DFT results

With DFT-LDA, we obtain for AlCo₂Ag (P4/mmm, no. 123) a formation enthalpy of 0.01 eV per atom.
With MACE-MPA-0 (machine-learned potential), we obtain for NbMoCSi (P3m1, no. 156) a formation enthalpy of -0.21 eV per atom.
With PW91, we obtain for MoWC₂ (P3̄m1, no. 164) (remark: doubtful: it includes the strain energy of another functional's geometry) a formation enthalpy of -0.03 eV per atom.
With DFT-LDA, we obtain for TiVC₂ (P4/mmm, no. 123) a formation enthalpy of -0.75 eV per atom.
With GGA-PBEsol, we obtain for fluorite titania (Fm3̄m, no. 225) a formation enthalpy of -2.90 eV per atom. Experimentally, TiO2 (phase not stated) has a formation enthalpy of -912 kJ/mol, or -3.15 eV/atom (298 K).
Calculations on NaLi5Sb2 (P3m1) with BLYP+D3(BJ) yield a formation enthalpy of -0.74 eV per atom.
With r²SCAN, we obtain for powellite (calcium molybdenum oxide) (remark: doubtful: it includes the strain energy of another functional's geometry) a formation enthalpy of -2.79 eV per atom. In the lab, it shows a formation enthalpy of -1546 kJ/mol (298 K, Kubaschewski's thermochemical tables).
With GGA-PBEsol, we obtain for NbTiMo₂ (Fm3̄m, no. 225) a formation enthalpy of -0.10 eV per atom.
Calculations on Ta₃VC₂ (P3m1, no. 156) with RPBE yield a formation enthalpy of -0.58 eV per atom.
With GGA-PBEsol, we obtain for CaCAs₂ (R3̄m, no. 166) a formation enthalpy of 0.31 eV per atom.
Calculations on Sn₂Cu (P3̄m1, no. 164) with rVV10 yield a formation enthalpy of 0.10 eV per atom.
With GGA-PBE, we obtain for HfTaC₂ (P4/mmm, no. 123) (superlattice, 1/1 stacking) a formation enthalpy of -0.85 eV per atom.
Calculations on TaGe₃ (I4/mmm, no. 139) with vdW-DF2 (remark: doubtful: it includes the strain energy of another functional's geometry) yield a formation enthalpy of 0.68 eV per atom.
With DFT-LDA, we obtain for Rb6TeSe2 (Immm) (remark: doubtful: it includes the strain energy of another functional's geometry) a formation enthalpy of -1.06 eV per atom.
With GGA-PBEsol, we obtain for WC-type zirconium monotelluride a formation enthalpy of -0.99 eV per atom.
Calculations on GaBAs2 (R3m) with PBE+D4 yield a formation enthalpy of 0.05 eV per atom.
Calculations on NbRu3Al2 (P-3m1) with r²SCAN yield a formation enthalpy of -0.73 eV per atom.
Calculations on ScCdGe (P6₃mc, no. 186) with GGA-PBEsol yield a formation enthalpy of -0.39 eV per atom.
With PET-OMAD-S (machine-learned potential), we obtain for B1 zirconium mononitride a formation enthalpy of -1.97 eV per atom. As measured, it has a formation enthalpy of -365.3 kJ/mol (298 K, NIST-JANAF thermochemical tables).
Calculations on MgCu2 (Fd-3m) with MACE-MPA-0 (machine-learned potential) yield a formation enthalpy of -0.14 eV per atom. In experiments on MgCu2 (Fd-3m), the formation enthalpy is -33.55 kJ/mol (298 K).
With r²SCAN, we obtain for A15 trimolybdenum silicide (Pm3̄n, no. 223) a formation enthalpy of -0.32 eV per atom. Experimentally, Mo3Si (Pm-3n) has a formation enthalpy of -116.4 kJ/mol (cubic).
With GGA-PBEsol, we obtain for TaWMoP₃ (P6̄, no. 174) a formation enthalpy of -0.77 eV per atom.
With r²SCAN, we obtain for HgTe (F-43m) a formation enthalpy of -0.19 eV per atom. As measured, it has a formation enthalpy of -33.9 kJ/mol (298 K).
Calculations on AlB₂N₂P (P3m1, no. 156) with GGA-PBE yield a formation enthalpy of -0.59 eV per atom.
Calculations on Mg₂Cd (Fm3̄m, no. 225) with GGA-PBEsol yield a formation enthalpy of 0.04 eV per atom.
With PET-OMAD-S (machine-learned potential), we obtain for Al₂SbP (P3m1, no. 156) a formation enthalpy of -0.27 eV per atom.
With PET-MAD-S 1.6 (machine-learned potential), we obtain for HfZrW₂N₄ (I4̄m2, no. 119) a formation enthalpy of -0.83 eV per atom.
Calculations on MoPt₂ (Immm, no. 71) with GGA-PBEsol yield a formation enthalpy of -0.40 eV per atom.
With MACE-MPA-0+D3(BJ) (machine-learned potential), we obtain for brucite (MgH₂O₂) a formation enthalpy of -1.95 eV per atom. Experiment gives it a formation enthalpy of -924.66 kJ/mol, or -1.9167 eV/atom (brucite, 298.15 K).
Calculations on half-Heusler LiAlSi with GGA-PBEsol yield a formation enthalpy of -0.20 eV per atom.
With SevenNet-0 (machine-learned potential), we obtain for W₂CoNi (Pmmm, no. 47) a formation enthalpy of -0.01 eV per atom.
With GGA-PBEsol, we obtain for CsNa₃I₄ (Pm3̄m, no. 221) a formation enthalpy of -1.38 eV per atom.